- tetragonal Al4P3As (space group I-42m), Ge_Al defect, 1 in every 16 substituted: HSE06 calculated widest band gap in the vicinity of the Fermi level 1.760 eV, calculated HOMO-LUMO energy gap ΔEHL 0.000 eV
- Ge3N4 (space group P31c), Mn substituting for Ge (site 2 of 2), 1 in 12: HSE06 (remark: doubtful) calculated widest band gap in the vicinity of the Fermi level 1.620 eV
- cubic InRuBa2O6 (space group Fm-3m): HSE06 (remark: not the ground state) calculated widest band gap in the vicinity of the Fermi level 2.408 eV, calculated HOMO-LUMO energy gap ΔEHL 2.408 eV, highest spin moment of any atom 1.844 Bohr magnetons
- monoclinic AlGa6BAs8 (space group Pm): r²SCAN+D3(BJ) calculated widest band gap in the vicinity of the Fermi level 0.623 eV, calculated HOMO-LUMO energy gap ΔEHL 0.623 eV
- triclinic NbZnLaBaO6 (space group P1), S_O defect (site 3 of 6), 1 in every 24 substituted: SOGGA calculated widest band gap in the vicinity of the Fermi level 2.967 eV, calculated HOMO-LUMO energy gap ΔEHL 2.967 eV
- hexagonal Zn2MgS3 (space group P6_3mc), Cl_S defect (next to 3 Mg and 1 Zn), doped with 16.7% chlorine: DSH (remark: doubtful: the cells may be in different spin or electronic states, so their differences needn't come from the stated change) calculated widest band gap in the vicinity of the Fermi level 1.664 eV
- AgAlO2 (space group P63/mmc), Sb substituting for Al, 1 in 8: SCAN calculated widest band gap in the vicinity of the Fermi level 0.709 eV, calculated HOMO-LUMO energy gap ΔEHL 0.000 eV; vs observed: undoped AgAlO2 (Pna21): band gap = 2.83 eV
- stannite-type ZnCu2GeSe4: HSEsol+SOC (remark: doubtful) calculated widest band gap in the vicinity of the Fermi level 0.821 eV; vs observed: ZnCu2GeSe4 (phase not stated): band gap = 1.63 eV (direct)
- triclinic IrGeSe (space group P-1), Te_Se defect, 1 in every 12 substituted: r²SCAN calculated widest band gap in the vicinity of the Fermi level 0.994 eV, calculated HOMO-LUMO energy gap ΔEHL 0.994 eV
- monoclinic Al2CaO4 (space group P2_1/m), H_O defect (site 3 of 4), 1 in every 16 substituted: PBEsol calculated widest band gap in the vicinity of the Fermi level 4.671 eV, calculated HOMO-LUMO energy gap ΔEHL 0.293 eV
- orthorhombic Cd6SSe2Te3 (space group Pmm2), neutral Te_i defect, supercell of 24 atoms: DD-RSH-CAM calculated widest band gap in the vicinity of the Fermi level 1.546 eV, calculated HOMO-LUMO energy gap ΔEHL 1.546 eV
- triclinic Na2SVO4F3 (space group P-1), neutral Vac_Na defect (next to 2 F and 5 O), supercell of 44 atoms: HISS (remark: doubtful) calculated widest band gap in the vicinity of the Fermi level 1.110 eV